Calculated properties

W2MoS6, free-standing 2D crystal by HSE06@PBE -> computed band-gap energy 2.34 eV
Al2Mo4CN (P-3m1) by MS2 -> average DOS within approximately ±0.2 eV of the Fermi level 0.817 states/eV per atom
Ga5InP6 (Cm), +3.6% [100]/[001] shear strain by HSE06@PBE -> computed lowest direct band-gap energy E_dir 1.798 eV
Ta5As6 (P63/mcm) by GGA-PBE -> mean atomic volume 18.8 Å³ per atom
tetragonal perovskite barium titanate, ε_biax = +1.5% in the (100) plane by LDA -> mean atomic volume 12.5 Å³ per atom; vs measured: unstrained BaTiO3 (P4mm): volume = 12.86 Å³/atom (diffraction)
Mn2MgSe3 (Cmcm), ε_biax = -1.5% in the (001) plane by GGA-PBE -> a-axis lattice constant 3.764 Å, cell parameter along the b axis 19.58 Å, lattice parameter c 6.345 Å, volumetric mass density 5.272 g/cc, average nearest-neighbor distance 2.678 Å, minimum distance from Se to its nearest neighbors 2.664 Å
ordered Mg0.25Zn0.75Se (P3m1) by HSE -> computed lowest direct band-gap energy E_dir 2.457 eV
cubic perovskite yttrium orthoaluminate (Pm-3m) by RPBE -> directionally averaged hole effective mass (harmonic mean) 0.762 m_e